Q: What does DFT-HSE06 give for Cu1 Nb1 O3 (space group C2/m, no. 12) ((001) biaxial strain, ε = +2.4%)?
A: The theoretical lowest direct bandgap is 2.144 eV.
Experiment gives unstrained Cu1 Nb1 O3 (C2/m) a smallest direct gap of 2.09 eV (powder, diffuse reflectance).

Q: What does DFT-HSE06 give for Hg2 Mg1 Te5 Zn2 (space group R3m, no. 160)?
A: The theoretical lowest direct bandgap is 1.057 eV.

Task: estimate the HISS result for Ag1 Cu1 Ga2 S2 Te2 (space group C2, no. 5).
Answer: theoretical lowest direct bandgap 1.878 eV and hole conductivity effective mass (directional harmonic mean) 0.311 m_e

Task: estimate the DD-RSH-CAM result for Al1 O4 V1 (space group Fd-3m, no. 227).
Answer: theoretical lowest direct bandgap 6.142 eV

Task: estimate the DFT-HSE06 result for ordered Ba0.25Ca0.75O (space group Cmmm, no. 65).
Answer: theoretical lowest direct bandgap 4.393 eV

Task: estimate the DFT-PBEsol result for BeZn2Se3 (space group P3m1) (on the lattice of BeZn2S3).
Answer: theoretical lowest direct bandgap 2.522 eV

Task: estimate the DFT-HSE06 result for Al2 B1 Ga1 P4 (space group Pmm2, no. 25).
Answer: theoretical lowest direct bandgap 1.692 eV

Task: estimate the DFT-PBEsol result for monoclinic HfMo2O8 (space group C2/c, no. 15) ((001) biaxial strain, ε = +2%).
Answer: theoretical lowest direct bandgap 2.981 eV

Task: estimate the vdW-DF2 result for RbAgNa2SeS (space group Imm2).
Answer: theoretical lowest direct bandgap 0.441 eV

Task: estimate the r²SCAN0 result for KAg2BiCl6 (space group R-3).
Answer: theoretical lowest direct bandgap 5.544 eV

Task: estimate the DFT-HSE06 result for cubic BaF2.
Answer: theoretical lowest direct bandgap 8.890 eV
As measured, it has a smallest direct gap of 11.0 eV (fluorite, single crystal, Γ15-Γ1 interband transition, above exciton peak, reflection spectra).

Q: What does DFT-PBEsol give for Cu1 Li1 Na1 P1 S4 (space group I-4, no. 82) ((001) biaxial strain, ε = -1.6%)?
A: The theoretical lowest direct bandgap is 2.203 eV.

Task: estimate the M06-SX result for Mg1 Se1 Te4 Zn4 (space group Imm2, no. 44) (uniaxial strain ∥ [001]: +1.2%).
Answer: theoretical lowest direct bandgap 2.336 eV

Task: estimate the SOGGA11-X result for Li2BaAsP (space group I4mm).
Answer: theoretical lowest direct bandgap 2.554 eV

Q: What does HSE06+D3(BJ) give for Al1 Ga1 S1 Te1 (space group P3m1, no. 156) ((0001) biaxial strain, ε = -1.6%)?
A: The theoretical lowest direct bandgap is 1.611 eV.

Q: What does DFT-HSE06 give for Al4 As4 Se1 Zn1 (space group R3m, no. 160)?
A: The theoretical lowest direct bandgap is 2.446 eV.